gray tin (elemental tin) | DFT (PBE) | volume: 36.9 Å³ per atom [lab value: volume 34.19 Å³/atom (diffraction)]
plumbous iodide, nanosheet | r2SCAN meta-GGA | electron affinity: 3.75 eV